[SevenNet-0 (machine-learned potential)] TlAu2Sb (Pm): min. optical phonon freq. at Γ (imag. as negative) = 27.66 1/cm
[r²SCAN+rVV10] NiPt3Co4 (C222): magnetic moment per atom = 1.23 μB per atom
[LDA] spinel Mg2GeO4: average electronic part of the relative permittivity = 3.326, directionally averaged long-wavelength refractive index = 1.824, n_e − n_o = 0.000; vs observed: refractive index 1.768 (spinel, at 589 nm)
[r²SCAN+rVV10] Li2Ni3Si (R-3m): average volume per atom = 12.0 Å3/atom
[r²SCAN+D3(BJ)-ATM] VIn3O4Cl4 (Fmm2) (remark: doubtful): hole effective mass m_h* harmonically averaged over directions = 3.325 mₑ
[PET-OMat-S (machine-learned potential)] LaPd4Al3 (R-3m): incompressibility = 102 GPa
[MACE-MPA-0 (machine-learned potential)] Pd3Cu2AuIn6 (R-3): average volume per atom = 21.0 Å3/atom
[PBEsol+SOC] ScAgZnAl (F-43m): E_f = -0.36 eV per atom
[r²SCAN] HfTi5C6 (P-3m1): average volume per atom = 10.5 Å3/atom
[PET-OMAD-S (machine-learned potential)] K2CdSiS4 (I-42m): G_VRH = 13.16 GPa, polycrystalline Young's modulus (Hill) = 34.02 GPa, elastic stiffness coefficient c11 = 48.60 GPa, elastic stiffness coefficient c12 = 12.03 GPa, elastic stiffness coefficient c13 = 10.03 GPa, elastic stiffness coefficient c33 = 94.21 GPa
[GGA-PBEsol] zinc-blende MgSe, -1.5% (110) biaxial strain: min. optical phonon freq. at Γ (imag. as negative) = 274.9 1/cm, mean κ_lat (T = 300 K) = 17.27 W m⁻¹ K⁻¹, κ_l,avg (300 K, no isotope scattering) = 18.41 W m⁻¹ K⁻¹
[HSE06] Sc6As2PSe3 (C2/m): D(E) averaged from about 0.4 eV below to about 0.4 eV above E_F = 0.324 states/eV per atom, G_VRH = 63.44 GPa, polycrystalline Young's modulus (Hill) = 155.8 GPa, highest Γ-point phonon frequency of the simulation cell = 318.0 1/cm, energy of mixing ΔE_mix (reference states: Sc2AsSe and Sc2PSe, both in space group P4/mmm) = -1.372 meV atom⁻¹, Hill-averaged Poisson ratio = 0.228
[GW (G0W0 from r²SCAN)] Mg2Zn3S4Te (R3m), -1.5% (0001) biaxial strain: calculated VBM–CBM gap = 1.59 eV
[r²SCAN] Pt8B3C (P4/mmm): min. optical phonon freq. at Γ (imag. as negative) = -202.0 1/cm
[rVV10] MoS2 (R-3m), using the HfS2 cell parameters (remark: doubtful): mean nearest-neighbour (NN) spacing = 2.510 Å, mean distance between the molybdenum site and the 6 closest atoms = 2.510 Å
[r²SCAN] zabuyelite (Li2CO3) (C2/c): average volume per atom = 9.6 Å3/atom; vs observed: volume 9.74 Å³/atom (diffraction)
[r²SCAN] LiNbO3-type ZnTiO3 (R3c), -1.6% uniaxial strain along [1-100]: a-axis lattice constant = 5.030 Å, lattice parameter c = 13.81 Å, density = 5.248 g/cc, mean nearest-neighbour (NN) spacing = 1.882 Å, shortest O nearest-neighbour distance = 1.847 Å, distance from oxygen to the furthest atom in its first coordination sphere = 2.262 Å; vs observed: unstrained ZnTiO3 (LiNbO3 type, R3c): a = 5.095, c = 13.718 Å; unstrained ZnTiO3 (R-3): density 5.16 g/cm³
[r²SCAN] SrCa4CdS6 (C2/m) (remark: doubtful): effective mass of electrons = 0.47 mₑ
[r²SCAN] RbScIn2I6 (R3), using the RbYIn2I6 cell parameters (remark: without LO-TO splitting): maximum zone-center phonon frequency (no LO-TO splitting) = 186 1/cm
[HSE06] In2AlP2As (Cm), P = 0.5 GPa (remark: without LO-TO splitting): maximum zone-center phonon frequency (no LO-TO splitting) = 413 1/cm
[GGA-PBEsol] Ti2NbMg (P4/mmm): incompressibility = 84 GPa
[GGA-PBEsol] InAl3Sb2P2 (P3m1), uniaxial [1-100] strain of +0.5%: min. optical phonon freq. at Γ (imag. as negative) = 37.72 1/cm
[r²SCAN+SOC] Sr3AuN (Pm-3m): average volume per atom = 27.3 Å3/atom
[GGA-PBEsol] MgRhPdZn (F-43m): average volume per atom = 14.0 Å3/atom